Computed values

hexagonal lithium iodide | r2SCAN meta-GGA (remark: without LO-TO splitting) | ω_max(Γ) 305 cm⁻¹; vs measured: LiI (Fm-3m): highest zone-centre phonon 144 cm⁻¹ (film, far-infrared transmission)